First-principles data

NbRhCu₄ (F4̄3m, cubic), at a pressure of 3 GPa by hybrid DFT (HSE06) (remark: without LO-TO splitting) → top zone-centre optical mode 390 cm-1
tetragonal lanthanum vanadate, at a pressure of 1.5 GPa by DFT (PBEsol) → theoretical electronic band gap 3.04 eV; vs experiment: LaVO4 (P21/c): optical gap = 3.4 eV (roughly, from a Tauc plot that assumes an indirect gap, at room temperature, by diffuse reflectance, on a polycrystal)
InAlS₃ (R3c, rhombohedral), -4.5% [0001] uniaxial strain, lateral dimensions fixed by PET-OMat-S (machine-learned potential) → strain-induced change in total energy 15.94 meV per atom, uniaxial stress (+ tensile, − compressive) -5.883 GPa
In2SbSe (P4/mmm), on the lattice of In2SbTe by DFT (r2SCAN) → electronic density of states near the Fermi level (within about 0.2 eV) 0.360 states/eV per atom, average band velocity magnitude at E_F 9.018 10⁵ m/s
Mo₆GaGe (Pm3̄, cubic) by SCAN → electronic density of states near the Fermi level (within about 0.4 eV) 0.450 states/eV per atom, energy of mixing ΔE_mix (reference states: Mo₃Ge and Mo₃Ga, both in space group Pm3̄n) -9.073 meV per atom
InGa₂Al₂P₅ (Imm2, orthorhombic) by DFT (PBEsol) → directionally averaged hole effective mass (harmonic mean) 0.287 m₀, G_Hill 45.09 GPa, Hill Young's modulus E_H 114.2 GPa, Voigt-Reuss-Hill Poisson ratio ν_VRH 0.266, Vickers hardness (empirical model) 6.808 GPa
YSbO₃ (R3m, rhombohedral) by DFT (r2SCAN) → min. optical phonon freq. at Γ (imag. as negative) 151.7 cm-1, orientation-averaged phonon thermal conductivity at 300 K 7.274 W/(m·K), 300 K lattice thermal conductivity (LTC) transverse to the c axis 8.162 W/(m·K), κ_ph ∥ c at 300 K 5.497 W/(m·K), mean κ_lat of the monoisotopic crystal at T = 300 K 7.296 W/(m·K)
Sc₂HfS₄ (Cmmm, orthorhombic) by DFT-LDA → electronic density of states near the Fermi level (within about 0.2 eV) 0.434 states/eV per atom
MgHfNi₂ (Cmmm, orthorhombic) by hybrid DFT (HSE06) → electronic density of states near the Fermi level (within about 0.4 eV) 0.478 states/eV per atom
PtRu (R3̄m, rhombohedral) by DFT (r2SCAN) → theoretical density 17.10 g cm⁻³, ⟨d_NN⟩ 2.728 angstrom, a-axis lattice constant 2.730 angstrom, lattice constant c 13.36 angstrom, average distance from the Ru site to its 12 nearest neighbors 2.729 angstrom
MgZn₃Y₂Si₄ (Fmmm, orthorhombic) by HSE12 → theoretical electronic band gap 0.00 eV
WAl₂Cu (P4/mmm, tetragonal) by DFT (PBEsol) → average volume per atom 14.1 Å³ per atom
Hf₂TaSe₃Te₃ (P3m1, trigonal), (0001)-plane biaxial strain: -4.5%, cell clamped out of plane by optB88-vdW → theoretical electronic band gap 0.00 eV
LaLu₃S₈ (P1, triclinic) by DFT (r2SCAN) → theoretical electronic band gap 2.14 eV
HfZr2MoN4 (P2/m) by hybrid DFT (HSE06) → theoretical electronic band gap 0.00 eV
AlGa₃N₂As₂ (P3m1, trigonal) by DFT (PBEsol) (remark: without LO-TO splitting) → top zone-centre optical mode 602 cm-1
Ta₂NbN₃ (Amm2, orthorhombic) by optB86b-vdW → electronic density of states near the Fermi level (within about 0.2 eV) 0.049 states/eV per atom
GeSSe (P2₁/m, monoclinic) by rev-vdW-DF2 → min. optical phonon freq. at Γ (imag. as negative) 81.66 cm-1
Mg₄IrCu (I422, tetragonal) by hybrid DFT (HSE06) → formation energy from the elements -0.32 eV atom⁻¹
Y₂HfIn₃ (P4/mmm, tetragonal) by DFT-LDA → electronic density of states near the Fermi level (within about 0.2 eV) 0.924 states/eV per atom
AlBN₂ (P4̄m2, tetragonal), at a pressure of 2.5 GPa by DFT (PBEsol) (remark: without LO-TO splitting) → top zone-centre optical mode 947 cm-1
Sc₃ZnGa₂ (P4/mmm, tetragonal) by DFT (PBEsol) → min. optical phonon freq. at Γ (imag. as negative) 108.1 cm-1
TiSiO4 (I-4m2) by DFT-LDA → formation energy from the elements -3.15 eV atom⁻¹
pyrite-type GeN₂ by DFT (PBEsol) → bulk modulus K 258 GPa; vs experiment: bulk modulus = 284 GPa
VCu (P4/mmm, tetragonal) by DFT (r2SCAN) → average volume per atom 12.2 Å³ per atom
CaCu2Se2 (P-3m1) by GAM → directionally averaged hole effective mass (harmonic mean) 0.337 m₀, G_Hill 23.86 GPa, Hill Young's modulus E_H 60.85 GPa, C11 81.07 GPa, C12 24.33 GPa
Na₄AuBr₂Cl (P2/m, monoclinic) by DFT (r2SCAN) → a-axis lattice constant 7.192 angstrom, b-axis length 4.128 angstrom, lattice constant c 7.258 angstrom, theoretical density 3.954 g cm⁻³, ⟨d_NN⟩ 2.912 angstrom, lattice angle β of the conventional cell 109.3 °
Ir₄Ni (R3̄m, rhombohedral), (0001)-plane biaxial strain: -3%, cell clamped out of plane by hybrid DFT (HSE06) → theoretical electronic band gap 0.00 eV
TaNi₅ (F4̄3m, cubic), +2.4% [111] uniaxial strain, lateral dimensions fixed by MVS → electronic density of states near the Fermi level (within about 0.2 eV) 0.784 states/eV per atom
HfTiSn2C4 (P3m1), -2% biaxial strain in the (11-20) plane by hybrid DFT (HSE06) → theoretical smallest valence-to-conduction band gap at the same k-point 2.038 eV
In4NAs3 (Amm2), -2.25% biaxial strain in the (001) plane, other dimensions held by hybrid DFT (HSE06) → electronic density of states near the Fermi level (within about 0.2 eV) 0.078 states/eV per atom, strain-induced change in total energy 12.11 meV per atom, average in-plane normal stress (+ tensile, − compressive) -3.621 GPa
ZrAgGa₂ (P4/mmm, tetragonal), biaxial ε_∥ = -1.5%, (001) plane by DFT (r2SCAN) → strain perpendicular to the (001) plane 1.351 %